At the r2SCAN+rVV10 level, BaPbP2Se6 in Pc shows an energy of formation of -0.81 eV per atom.
At the DFT-PBE level, Br₄LiNa₃ in Cmc2₁ shows a volume of 27.2 Å³ per atom.
At the DFT-r2SCAN level, Mo5Sb4 in I4/m shows a theoretical band gap of 0.00 eV.
According to r2SCAN+U, rhombohedral double perovskite lanthanum nickel manganite has a largest atomic moment of 2.73 μB and a magnetisation of 0.50 T. Experiment gives La2NiMnO6 (P21/c) a saturation moment per atom of 0.439 μB (polycrystal, 5 K, magnetization up to 5 T). Experiment gives La2NiMnO6 (double perovskite) an ordered moment of 3 μB (ceramic, for Mn, neutron diffraction).
At the r2SCAN+rVV10 level, Rb3TiS3Br in P63 shows an energy of formation of -1.62 eV per atom.
At the DFT-r2SCAN level, LiO₂Tb in R3̄m (remark: 4f moments left out) shows a net moment of 0.00 μB per atom.
According to DFT-r2SCAN, Fe₂O₆U in C2/m has an energy of formation of -2.34 eV per atom.
At the r2SCAN+rVV10 level, CsF₃V in P6₃/mmc shows an energy of formation of -3.08 eV per atom.
According to DFT-r2SCAN, KPdF3 in Pm-3m has a volume of 15.5 Å³ per atom.
At the r2SCAN+U level, NiO₄PRb in Pna2₁ shows a largest atomic moment of 1.66 μB, a magnetisation of 0.00 T and a lead of parallel spins over the best other order of -1 meV per magnetic atom.
According to DFT-r2SCAN, MnPdN in P4/mmm has a net moment of 0.00 μB per atom.
According to DFT-r2SCAN, RbAuBr3 in I4/mmm has a net moment of 0.00 μB per atom.
According to DD-r2SCANH with spin-orbit coupling, Rb6(As2O7)(ClO4)2 in R-3m has an excess of the least direct gap over the band gap by DD-r2SCANH of 0.00 eV.
At the DFT-PBE level, Mn₂O₆Te in P31m shows a volume of 11.5 Å³ per atom.
At the DFT-r2SCAN level, CrTaO4 in I41md shows a density of 7.56 g/cm³, an energy above competing phases of -17 meV/atom and a cohesive energy of 6.64 eV/atom.
According to r2SCAN+rVV10, Cs₂LiLaBr₆ (cesium lithium lanthanum bromide) in P3̄m1 has a volume of 35.4 Å³ per atom.
According to DFT-HSE06, F₃LiPb in P6₃ has a theoretical band gap of 6.41 eV.
According to r2SCAN+U, tetragonal FeO₆OsSr₂ has a volume of 12.2 Å³ per atom.
At the r2SCAN+rVV10 level, FeNb2S4 in Pc shows an energy of formation of -1.13 eV per atom.
According to r2SCAN+U, Mo₂NbO₈ in Cm has an energy of formation of -2.25 eV per atom.
According to r2SCAN+D4, LiCd2Te2F13 in P1 has a barrier to sliding of 12.24 meV/Å² and a barrier to sliding, at the harder gap if there are two of 12.24 meV/Å².
At the a test of r2SCAN's magnetic order (no splitting calculated) level, CaFeO2 in P-421m shows a mean altermagnetic splitting in HSE06 of 0.000 eV.
At the HSEsol level, lautite (CuAsS) in Pnma shows a volume of 18.9 Å³ per atom. In experiments on CuAsS (Pnma), the volume is 19.35 Å³/atom (298 K, diffraction).
According to DFT-r2SCAN, B₂Ca₂O₇Si in C2/c has a density of 3.32 g/cm³, an energy above competing phases of 29 meV/atom and a cohesive energy of 6.47 eV/atom.